Calculated properties

Task: estimate the r2SCAN+rVV10 result for La2FeCo in R3m, No. 160.
Answer: net magnetization 0.8 Bohr magnetons per atom

Task: estimate the DFT-r2SCAN result for HfTi2Ir2In3 in Amm2, No. 38.
Answer: G 71.4 GPa, modulus of elasticity 184 GPa, Poisson's ratio ν 0.29, density 11.3 g/cm³, bulk modulus of elasticity 146 GPa and universal anisotropy index (5G_V/G_R + K_V/K_R − 6) 0.11

Task: estimate the DFT-r2SCAN result for BaO3 in Aea2, No. 41.
Answer: net magnetization 0.0 Bohr magnetons per atom

Task: estimate the DFT-r2SCAN result for CaAg3Rh4O12 in Im-3, No. 204.
Answer: real permittivity ε′ at 633 nm 5.8 and imaginary part of the dielectric function at 633 nm 11

Q: What does DFT-r2SCAN give for Pr2Ta3O8Se2 in Pnnm, No. 58?
A: The 5d orbital population per Pr atom (occupied states) is 1.2, the praseodymium 5d band centre (filled states only, valence band top at zero) is -4.90 eV, the 5d orbital population per Ta atom (occupied states) is 2.6, the tantalum 5d band centre (filled states only, valence band top at zero) is -5.46 eV, the 2p orbital population per O atom (occupied states) is 4.9 and the oxygen 2p band centre (filled states only, valence band top at zero) is -5.15 eV.

Q: What does r2SCAN shifted to the HSE06 gap give for yttrium fluoride in Cmcm, No. 63?
A: The index of refraction for a-polarized light (589 nm) is 1.60, the n (E ∥ b, λ = 589 nm) is 1.55 and the refractive index along the c axis at 589 nm is 1.58.
Experiment gives YF3 (Pnma) a refractive index of 1.46 (at 2500 nm).

Task: estimate the r2SCAN+rVV10 result for MnNbS4 in C2/m, No. 12.
Answer: site-projected magnetic moment of Mn 3.41 μB and site-projected magnetic moment of Nb 0.23 μB

Q: What does DFT-r2SCAN give for Y2Pt3Zn in Fmmm?
A: The 400–700 nm absorption cross section per volume of a sphere in water in the small-particle limit is 16 μm²/μm³ and the 700–1350 nm absorption cross section per volume of a sphere in water in the small-particle limit is 7.1 μm²/μm³.

Task: estimate the DFT-r2SCAN result for ScHf5 in P-62m, No. 189.
Answer: cell volume per atom 23 Å³ per atom

Q: What does GW (G0W0@r2SCAN) give for NaSnP in P63mc, No. 186?
A: The computed band-gap energy is 1.4 eV.
When it is measured, the band gap is 0.95 eV (powder, diffuse reflectance).

Task: estimate the r2SCAN+U result for MgMnGaO4 in P4122.
Answer: enthalpy of formation -2.4 eV per atom

Task: estimate the DFT-r2SCAN result for La3Ga5O12 in Ia-3d.
Answer: slope of E_g versus pressure 36.4 meV/GPa, computed bandgap volume deformation potential α_V -5.86 eV, computed a_V (lowest direct gap) -5.86 eV and bulk modulus of elasticity 161 GPa

Q: What does r2SCAN+rVV10 give for Ba3Sr2CaTe6 in C2/m, No. 12?
A: The hole mass 25° off [10−1] is 0.63 m_e, the effective hole mass parallel to b is 0.68 m_e and the hole mass 17° off [101] is 0.69 m_e.

Task: estimate the DFT-r2SCAN result for CaZrP in P4/nmm, No. 129.
Answer: imaginary part of the dielectric constant due to interband transitions at 0.5 eV 0.49, imaginary part of the dielectric constant due to interband transitions at 0.75 eV 7.3, imaginary part of the dielectric constant due to interband transitions at 1 eV 12, imaginary part of the dielectric constant due to interband transitions at 1.25 eV 14, imaginary part of the dielectric constant due to interband transitions at 1.5 eV 14 and imaginary part of the dielectric constant due to interband transitions at 2 eV 9.2

Q: What does r2SCAN+U shifted to the HSE06 gap give for Na2YVF8 in Cmmm?
A: The n_∞ is 1.43, the high-frequency relative permittivity is 2.04, the refractive index n (λ = 589 nm) is 1.44, the optical anisotropy Δn in the long-wavelength limit is 0.068, the double refraction for 589 nm light is 0.072 and the Abbe number is 80.

Q: What does DFT-r2SCAN give for La8AuSn2 in C2/m, No. 12 (remark: metallic, and in good metals electrons carry most of the heat)?
A: The Pugh's ductility index (B/G) is 2.89, the longitudinal elastic wave velocity (v_l) is 2.80 km/s, the transverse sound velocity is 1.36 km/s, the mean sound speed is 1.53 km/s, the Debye temp. is 142 K and the minimal lattice thermal conductivity (k_min) is 0.30 W/mK.